DFT results

r²SCAN run on (111)-oriented diamond-cubic Ge surface, H-passivated thin film, t = 13.1 Å finished: computed Eg = 0.66 eV
HSE06@PBE run on (110)-oriented NbN surface (I4_1md), 17.5 Å thick layer finished: computed Eg = 0.77 eV [expt.: bulk NbN (δ, cubic, Fm-3m): band gap 0 eV (a metal, no gap)]
HSE run on In5NP3As (Imm2) finished: computed Eg = 0.52 eV
r²SCAN run on ZnSnO3 (C2/m) finished: computed Eg = 2.29 eV [expt.: ZnSnO3 (phase not stated): band gap 3.5 eV (1e+20 carriers per cm³)]
r²SCAN+rVV10 run on VW2CN2 (Amm2), (010) surface, 4.3 Å film finished: computed Eg = 0.00 eV
GGA-PBEsol run on (110)-oriented BaHg surface (Pm-3m), 11.6 Å thick layer finished: computed Eg = 0.00 eV [expt.: bulk BaHg (CsCl type, Pm-3m): band gap 0 eV (a metal, no gap)]
PBE+D3 run on CsPbCl2Br (P4/mmm) finished: computed Eg = 1.67 eV [expt.: CsPbCl2Br (alloy, Pnma): band gap 2.88 eV]
PBEsol+D3(BJ) run on CdMgCl4 (C2/m), sheet, 1 layer finished: computed Eg = 4.31 eV
GGA-PBE run on (11-20)-oriented Li2TaNbO6 surface (R-3), 10.3 Å thick layer finished: computed Eg = 3.18 eV
GGA-PBE run on (11-20)-oriented AgCuCl2 surface (P3m1), 3.9 Å thick layer finished: computed Eg = 1.42 eV
GGA-PBEsol run on TlGaPAs (P3m1), (11-20) surface, 8.2 Å film finished: computed Eg = 0.95 eV
GGA-PBEsol run on Al2CS (R3m) finished: computed Eg = 0.82 eV
HSE06@PBE run on (001)-oriented scheelite HfGeO4 surface, 10.6 Å thick layer finished: computed Eg = 5.35 eV
PBE0 run on ordered Ta0.5Nb0.5Te4 (P422) finished: computed Eg = 0.00 eV
GGA-PBEsol run on CuAu-I Ga0.5Al0.5As finished: computed Eg = 1.00 eV
r²SCAN run on (11-20)-oriented CsCd4P3 surface (R-3m), 10.9 Å thick layer finished: computed Eg = 0.50 eV